Calculations on PbGe₂SeTe₂ (space group Cm, no. 8) with PBEsol yield a theoretical lowest direct band-gap energy E_dir of 0.513 eV. With WC, we obtain for Bi₂GaS₄Cl (space group C2/m, no. 12) (at 1.5 GPa) a theoretical lowest direct band-gap energy E_dir of 1.444 eV. With PBEsol+D3(BJ)-ATM, we obtain for SrGeCl6 (space group Fm-3m) a theoretical lowest direct band-gap energy E_dir of 1.626 eV. Calculations on mercury zinc sulfide (Hg₂Zn₃S₅) (space group R3m, no. 160) (-2% uniaxial strain along [1-100]) with HSE06 yield a theoretical lowest direct band-gap energy E_dir of 1.561 eV, a ΔE vs. the undeformed cell of 1.913 meV atom⁻¹ and an axial stress under uniaxial loading (tensile positive) of -1.321 GPa. With PBEsol, we obtain for cadmium tungsten fluoride (CdWF₆) (space group R3̄, no. 148) a theoretical lowest direct band-gap energy E_dir of 0.651 eV. With HSE06, we obtain for cubic antiperovskite Ca3GeO (space group Pm-3m) (+1% biaxial strain in the (001) plane) a theoretical lowest direct band-gap energy E_dir of 0.470 eV. In the lab, Ca3GeO (Imma) shows an optical gap of 0.8 eV (from a Tauc plot for a direct gap, at room temperature, by diffuse reflectance, on a pressed powder). With vdW-DF-cx, we obtain for C₉H₃BCl₄F₂N₂ (space group P1̄, no. 2) (at 1.5 GPa) a theoretical lowest direct band-gap energy E_dir of 1.462 eV. Calculations on an atomically thin sheet of tungsten molybdenum oxide (WMoO₆) with r2SCAN yield a theoretical lowest direct band-gap energy E_dir of 2.607 eV. Calculations on rubidium palladium hydride (Rb₂PdH₆) (space group Fm3̄m, no. 225) (+1% biaxial strain in the (001) plane, other dimensions held) with GW (G0W0 from r²SCAN) yield a theoretical lowest direct band-gap energy E_dir of 6.203 eV. With evGW@r²SCAN, we obtain for SbAs₃Se₆ (space group P2₁/m, no. 11) a theoretical lowest direct band-gap energy E_dir of 1.152 eV. With r2SCAN, we obtain for cesium mercury scandium fluoride (CsHgScF₆) (space group P312, no. 149) (on the lattice of CsHgGaF6) a theoretical lowest direct band-gap energy E_dir of 4.052 eV. Calculations on Bi₂SiN₂O₂ (space group P3̄m1, no. 164) (on the lattice of Bi2CN2O2) with HSE06 yield a theoretical lowest direct band-gap energy E_dir of 1.635 eV, an orientationally averaged effective hole mass (harmonic average) of 0.952 mₑ and a median ħω of optical transitions of 5.600 eV. Calculations on C₆H₆INO (space group P2₁, no. 4) (at 1 GPa) with HSE06+D3 yield a theoretical lowest direct band-gap energy E_dir of 4.552 eV. With HSE06, we obtain for FePb₂C₆P₆ (space group P3̄, no. 147) a theoretical lowest direct band-gap energy E_dir of 1.792 eV. Calculations on C₁₂H₁₂Cl₁₂ (space group P1̄, no. 2) with DSH yield a theoretical lowest direct band-gap energy E_dir of 8.180 eV. Calculations on C₉H₇N₅ (space group P1̄, no. 2) (at 4.5 GPa) with r²SCAN+D3(BJ) yield a theoretical lowest direct band-gap energy E_dir of 3.598 eV.